Calculated properties

Formula, Symmetry, System, observed, Theory, Remark, Result
hexagonal lanthanum oxide, "P3̄m1, No. 164", -1.6% biaxial strain in the (0001) plane, -, PET-OMat-S+D3(BJ) (machine-learned potential), -, E_strained − E_unstrained 6.168 meV per atom; mean in-plane stress σ∥ (positive = tensile) -3.749 GPa
niobium phosphide, "I4₁md, No. 109", +1.5% biaxial strain in the (001) plane, "unstrained NbP (non-centrosymmetric body-centred tetragonal (NbAs type), I41md): highest zone-centre phonon 389.2 cm⁻¹ (single crystal, 300 K, polarized micro-Raman)", PBE, without LO-TO splitting, highest Γ-point phonon frequency 377 cm^-1
TaNb₄N₅, "P6̄m2, No. 187", -, -, PBEsol, -, cell volume per atom 11 Å^3/atom
3R-copper aluminum oxide, -, -1.2% biaxial strain in the (0001) plane, "unstrained CuAlO2 (R-3m): electronic permittivity 3.6 (single crystal, along c, refractive index from interference fringes)", PBE, -, lowest zone-centre optic mode frequency (negative when imaginary) 147.9 cm^-1; direction-averaged optical dielectric constant 5.590; isotropically averaged refractive index n(λ → ∞) 2.364; double refraction (ne − no) -0.316